Calculated properties

PET-MAD-S 1.6 (machine-learned potential) predicts that LaBiS (P4/nmm, no. 129) has a formation energy of -1.71 eV per atom.
DFT-LDA predicts that SbSe2 (R-3m, no. 166) (remark: doubtful: it includes the strain energy of another functional's geometry) has a formation energy of -0.16 eV per atom.
MACE-MPA-0 (machine-learned potential) predicts that Ti2Mo5 (R-3m, no. 166) has a formation energy of -0.15 eV per atom.
When VPt3 (I4/mmm) is measured, the formation enthalpy is -110 kJ/mol (direct synthesis calorimetry at 1473 K). DFT-LDA gives L12 VPt3 a formation energy of -0.43 eV per atom.
r²SCAN predicts that Na2BrI (Imma) has a formation energy of -1.74 eV per atom.
HSE gives NaCuBrI (P3m1) a formation energy of -1.03 eV per atom.
r²SCAN gives Ag2HgGeO4 (Ama2, no. 40) a formation energy of -0.77 eV per atom.
In experiments on Co2MnGa (Fm-3m), the formation enthalpy is -120 kJ/mol (powder, 298 K, high-temperature direct synthesis calorimetry). RPA@PBEsol predicts that Co2MnGa (P4/mmm, no. 123) (started as P4/mmm (form 2)) (remark: doubtful: it includes the strain energy of another functional's geometry) has a formation energy of -0.18 eV per atom.
mBEEF predicts that Mg2LuWO6 (R3, no. 146) (remark: doubtful: it includes the strain energy of another functional's geometry) has a formation energy of -2.83 eV per atom.
r2SCAN+rVV10 predicts that CrBrI2 (Amm2) (remark: not the ground state) has a formation energy of -1.03 eV per atom.
GGA-PBEsol predicts that ordered Li0.5Na0.5TaO3 (Amm2, no. 38) has a formation energy of -2.70 eV per atom.
GGA-PBEsol gives CaTl2Se2O8 (R-3m) a formation energy of -1.24 eV per atom.
rVV10 predicts that C2H5F6N2Sb (P21/c, no. 14) has a formation energy of -1.20 eV per atom.
r2SCAN+SOC predicts that Ru7Al3 (C2/m, no. 12) (remark: doubtful: it includes the strain energy of another functional's geometry) has a formation energy of -0.24 eV per atom.
LAK predicts that Na3CrO4 (I-42m, no. 121) (remark: doubtful: it includes the strain energy of another functional's geometry) has a formation energy of -2.02 eV per atom.
r²SCAN predicts that In2Si2S5O (Cm, no. 8) has a formation energy of -0.89 eV per atom.
SevenNet-0 (machine-learned potential) gives Nb5Ga3C (P63/mcm) a formation energy of -0.45 eV per atom.
r²SCAN predicts that ZrGe2 (I4/mmm, no. 139) has a formation energy of -0.31 eV per atom.
r2SCAN+D3(BJ) gives ordered SrMgSi0.5Ge0.5 (Pmc21, no. 26) a formation energy of -0.56 eV per atom.
HSE gives KOsAlH6 (P312) a formation energy of -0.30 eV per atom.
HSE predicts that W2AuAl (I4/mmm, no. 139) (remark: doubtful: it includes the strain energy of another functional's geometry) has a formation energy of 0.21 eV per atom.
rSCAN predicts that InAsF6 (R-3) (remark: doubtful: it includes the strain energy of another functional's geometry) has a formation energy of -2.26 eV per atom.
HSE predicts that AuSnSb (P213, no. 198) (remark: doubtful: it includes the strain energy of another functional's geometry) has a formation energy of -0.09 eV per atom.
MACE-MPA-0 (machine-learned potential) gives La2Si2O7 (Fd-3m, no. 227) a formation energy of -3.02 eV per atom.